First-principles data

In the lab, undoped MgMoO4 (C2/m) shows a band gap of 4.97 eV (single crystal, optical absorption edge). At the HSE06 level, a substitutional Ga impurity at the Mg site (site 2 of 2) in beta-MgMoO4 (with 25% gallium) shows a calculated widest gap in the density of states around EF of 3.124 eV, a calculated occupied-unoccupied gap of 1.503 eV and a total spin moment per cell of 1 μ_B.
According to HISS, the (110) surface of Ca-Zn-Ga compound Ca2ZnGa6 (No. 12) (10.1-Å-thick slab) has a calculated band gap of 0.00 eV.
In experiments on undoped ZnTe (F-43m), the band gap is 2.3 eV (bulk). According to HSE06, a substitutional Co impurity at the Zn site in ZnTe (zinc telluride) (No. 181) (1 out of 12) has a calculated widest gap in the density of states around EF of 1.346 eV, a calculated occupied-unoccupied gap of 1.346 eV, a total spin moment per cell of 3 μ_B and a largest local magnetic moment (spin contribution) of 2.573 μ_B.
At the PBEsol level, a substitutional Ga impurity at the Al site (site 2 of 2) in Ag-Cu-Al compound Ag3CuAl2 (No. 156) (1 out of 8) shows a substitution energy E_sub of 0.06 eV.
According to HSE06, YGeBi (No. 63) has a D(E) averaged from about 0.2 eV below to about 0.2 eV above EF of 0.303 states/eV per atom.
According to DD-RSH-CAM+SOC, Zn6STe5 (No. 6) has a calculated widest gap in the density of states around EF of 1.760 eV and a calculated occupied-unoccupied gap of 1.760 eV.
According to HLE16, the (11-20) surface of ordered Mg0.8Cd0.2Te (No. 160) (4.6-Å-thick slab) has a calculated band gap of 3.51 eV.
At the PBEsol level, the (110) surface of W-Pd-Au compound WPd4Au (No. 47) (9.1-Å-thick slab) shows a surface energy per unit area of 1.76 J m⁻².
According to optB88-vdW, AgHg2BSe4 (No. 82) has a calculated band gap of 0.00 eV.
According to PET-OMAD-S (machine-learned potential), the Sc-Ag-Au-Al compound Sc3AgAu2Al3 (No. 159) has a Debye temperature from elastic constants of 299.9 K.
According to r²SCAN, Hf4MoPd (P4/mmm) has an E_f of -0.21 eV/atom.
According to PBEsol, MgScS2 (magnesium scandium sulfide) (No. 166) has an elastic stiffness c13 of 58.85 GPa, an elastic stiffness c33 of 154.3 GPa, an elastic stiffness c44 of 67.60 GPa, a Voigt-Reuss-Hill Poisson ratio ν_VRH of 0.239, an isotropic aggregate VP of 7.218 km s⁻¹ and a transverse acoustic velocity vT in polycrystalline form of 4.225 km s⁻¹.